Computed values

Hf2TaIr (P4/mmm) / hybrid DFT (HSE06) / electronic density of states near the Fermi level (within about 0.2 eV) 0.600 states/eV per atom / Fermi-surface average of vF 5.265 10⁵ m/s
Cd2Hg2SeS3 (#5) / TPSS (remark: doubtful: it includes the strain energy of another functional's geometry) / E_f -0.36 eV atom⁻¹
Ta2NbRh (#123) / PET-OMat-S (machine-learned potential) / E_f -0.27 eV atom⁻¹
Ti3Zn2Ga (#123), +0.75% biaxial strain in the (001) plane / hybrid DFT (HSE06) (remark: without LO-TO splitting) / highest Γ-point phonon frequency 251 cm-1
IrCu7 (#225) / PET-OMat-S (machine-learned potential) / bulk modulus K 166 GPa
Cd3PBrI2 (#6), -0.75% uniaxial strain along [010] / DSH / calculated band gap Eg 2.82 eV
Ca3BeN2O (P4/mmm), on the lattice of Sr3BeN2O / MACE-MPA-0 (machine-learned potential) (remark: without LO-TO splitting) / highest Γ-point phonon frequency 1115 cm-1
ceria (CeO2), +0.75% uniaxial strain along [001] / DFT (PBEsol) / frequency of the lowest Γ-point optical mode (negative values denote imaginary frequencies) 276.4 cm-1
Ga3AlPAs3 (#156), -2% biaxial strain in the (0001) plane / DFT (r2SCAN) / E(ε) − E(0) 10.61 meV atom⁻¹ / average of the two in-plane principal stresses (tension taken as positive) -3.970 GPa
alpha-silver gallium oxide (#166) / hybrid DFT (HSE06) / calculated Eg (direct) 3.456 eV [experiment: AgGaO2 (β, cristobalite structure, Pna21): band gap 2.18 eV]
AgNCO (#11), -4.5% uniaxial strain along [100] / r²SCAN+D3(BJ) / lattice constant a 3.145 Å / lattice parameter b 6.242 Å / c-axis lattice parameter 5.651 Å / density 4.490 g/cm³ / mean nearest-neighbor separation 1.422 Å / minimum first-shell distance around Ag 2.116 Å [experiment: AgNCO (P21/m): a = 5.474, b = 6.378, c = 3.417 Å (neutron powder diffraction, on the paper's own axes); unstrained AgNCO (P21/m): density 4 g/cm³ (cyanate)]
CdPb2SeTe2 (#119), on the lattice of CdHg2SeTe2 / DFT (r2SCAN) / frequency of the lowest Γ-point optical mode (negative values denote imaginary frequencies) -60.85 cm-1
AcCuOTe (#129), -1% biaxial strain in the (001) plane / MACE-MPA-0 (machine-learned potential) / mean atomic volume 21.7 Å³/atom
barium hexafluoropalladate (BaPdF6) (#225) / DFT (r2SCAN) (remark: doubtful) / direction-averaged hole mass mh (harmonic mean) 7.768 m_e
Sc6SiGeC2 (#225) / v2-sregTM / electronic density of states near the Fermi level (within about 0.2 eV) 0.470 states/eV per atom
TiNiPd2 (P4/mmm) / optB86b-vdW / calculated band gap Eg 0.00 eV
cesium tetrachlorozincate (Cs2ZnCl4) (#139) / BEEF-vdW / elastic stiffness coefficient c33 30.96 GPa / elastic stiffness coefficient c44 3.69 GPa / νH 0.309 / aggregate compressional wave velocity VP 2.600 km/s / shear sound speed (polycrystalline) 1.366 km/s / Debye temperature ΘD from the average sound velocity 141.2 K
Al2ZrO5 (Cmcm), -1% biaxial strain in the (001) plane / DFT (r2SCAN) / E(ε) − E(0) 2.205 meV atom⁻¹ / average of the two in-plane principal stresses (tension taken as positive) -3.189 GPa
SrCaSn2S4 (#10) / r²SCAN+SOC / mean atomic volume 25.4 Å³/atom
MgBeGe2As4 (I-4) / DFT (PBEsol) / direction-averaged hole mass mh (harmonic mean) 0.159 m_e / arithmetic mean of the Voigt and Reuss shear moduli 34.61 GPa / polycrystalline Young's modulus (Hill) 88.18 GPa / elastic stiffness coefficient c11 95.04 GPa / elastic stiffness coefficient c12 48.90 GPa
Ga3P2N (#156) / LAK / calculated band gap Eg 0.00 eV
LiZn2ScO4 (I-42m) / MACE-MPA-0 (machine-learned potential) / elastic stiffness coefficient c44 54.37 GPa / νH 0.328
Cu3PSSe3 (#8) / TASK / direction-averaged hole mass mh (harmonic mean) 0.345 m_e
Ca2SiTe4 (#121) / DFT (LDA) / E_f -0.76 eV atom⁻¹